rock-salt CdS (space group Fm-3m) by the study of doping limits (r2SCAN+rVV10, against HSE06's band edges) → p-type pinning energy relative to the VBM 0.02 eV, CBM energy minus n-type Fermi-level pinning energy -0.90 eV
orthorhombic Sr3Sn2O7 (space group Cmcm, #63) by HSE06 → V/N 14.1 Å³/atom [experiment: volume 14.12 Å³/atom (diffraction)]
orthorhombic CdP2H (space group C2221, #20) by r²SCAN → total magnetic moment per atom 0.00 μ_B/atom
La2TbAu2As4 (space group P4/nmm) by r²SCAN → mass density 8.76 g/cm³, E_compound − E_competing phases 102 meV/atom, Fermi-level density of states 0.16 per eV per atom
rhombohedral Sr3Sb2O6 (space group R-3, #148), substitutional Ag on the Sr site by the study of a defect in HSE06 (with r2SCAN's lattice and size correction) → HSE06 donor charge transition level below the conduction band minimum 2.76 eV, E_A − E_VBM of the defect (HSE06) 1.29 eV, deepest defect level from the nearest band edge (HSE06) 1.29 eV
tetragonal Ba2LaSc2O6 (space group I4/mmm, #139) by r²SCAN (remark: the magnetic order is undecided) → maximum local magnetic moment 0.08 μ_B, magnetization 0.05 T, magnitude of the spin polarisation of the Fermi-level density of states 63 %
orthorhombic BaAcAgTe3 (space group Pnma, #62) by r2SCAN+rVV10 → mass density 6.60 g/cm³, E_compound − E_competing phases -13 meV/atom, energy of cohesion 4.35 eV per atom
Sc2IrCu (space group Fm-3m) by r²SCAN → bulk modulus K 136 GPa
Mo4Cr4Tc4Si23 (space group P1), (001) surface, no spin by r²SCAN → surface formation energy 2.05 J/m²
cubic Ba8ZnB6N12 (space group Fd-3m, #227) by HSE06 → total magnetic moment per atom 0.00 μ_B/atom
cubic PrRhTe(110) slab (space group F-43m, #216) by r2SCAN+rVV10 → surface formation energy 1.07 J/m²
orthorhombic Ti6Fe5In2 (space group Cmmm, #65) by PBEsol → total magnetic moment per atom 0.00 μ_B/atom
AgCuZnSiS4 (space group I-4), (101) surface by r²SCAN (remark: may be polar) → surface formation energy 0.52 J/m²
orthorhombic Ba2Cu3O5 (space group Cmmm, #65) by r2SCAN+U → bulk modulus K 105 GPa
orthorhombic Ba2WO5 (space group Pnma, #62), H interstitial by the study of a defect (r2SCAN, against HSE06's band edges, with one trapped carrier's self-interaction removed) → E_f(defect) at E_F = (E_V + E_C)/2 for the most favorable chemical potentials -0.03 eV
Chevrel-phase ThMo6S8, neutral S monovacancy, S-rich chemical potentials by r2SCAN+rVV10 → formation energy 3.74 eV
FeAl(AsO4)2 (space group C2) by r2SCAN+U → V/N 15.6 Å³/atom
CuTcO4 (space group Pna21) by r2SCAN+U+rVV10 → formation energy from the elements -1.27 eV per atom
orthorhombic CuP (space group Pbca, #61) by r²SCAN → formation energy from the elements -0.08 eV per atom
orthorhombic CuSi2P3 (space group Imm2, #44) by HSE06 → theoretical band gap E_g 0.27 eV
monoclinic Tb4Ga13 (space group P2/m, #10) by r²SCAN → mass density 7.49 g/cm³, Fermi-level density of states 0.344 per eV per atom
MgMo2O4 (space group Fd-3m), neutral Mo vacancy by r2SCAN+U → vacancy-induced change in total magnetic moment 0.00 μ_B
monoclinic Rb3Sr2TaO6 (space group C2/m, #12) by r2SCAN+rVV10 → rigidity modulus 43 GPa, modulus of elasticity 108 GPa
rhombohedral SrMnO3 (space group R-3m, #166) by HSE06 → theoretical band gap E_g 3.69 eV [experiment: SrMnO3 (4H hexagonal perovskite, P63/mmc): band gap 2.5 eV (film, UV-Vis transmission)]
rhombohedral Lu3Bi(BO3)4 (space group R3, #146) by r²SCAN → stabilization energy due to electron self-trapping 1.46 eV, separation between the self-trapped electron level and the bottom of the conduction band 3.30 eV, electron self-trapping energy at a metal or metalloid site 1.46 eV
Cs2Ir2PtGe3 (space group Cmcm), (010) surface by PBEsol → surface formation energy 0.13 J/m²
hexagonal SrSi4O9 (space group P-6c2, #188) by r²SCAN → mass density 3.43 g/cm³, E_compound − E_competing phases 33 meV/atom, energy of cohesion 6.34 eV per atom
Zn3V2O8 (space group Cmce), (130) surface by r²SCAN → surface formation energy 0.69 J/m²
V11S20 (space group C2/m) by r²SCAN → Wulff-shape surface energy Σγ_hkl A_hkl/ΣA_hkl 0.16 J/m², dominant facet family's share of the equilibrium crystal shape (ECS) area 58 %, flatness of the crystal's equilibrium form 2.29, elongation of the Wulff polyhedron 1.51, Wadell sphericity of the Wulff polyhedron 0.74, formation energy of a 5 nm nanoparticle -1.031 eV per atom
trigonal In5Al7N7 (space group P3m1, #156) by r²SCAN → mass density 5.21 g/cm³, E_compound − E_competing phases 52 meV/atom, energy of cohesion 4.87 eV per atom, Fermi-level density of states 0.11 per eV per atom
orthorhombic Ba5P3 (space group Cmcm, #63) by HSE06 → theoretical band gap E_g 0.00 eV
monoclinic Cd2AlPaO6 (space group P21/c, #14) by r²SCAN → formation energy from the elements -2.62 eV per atom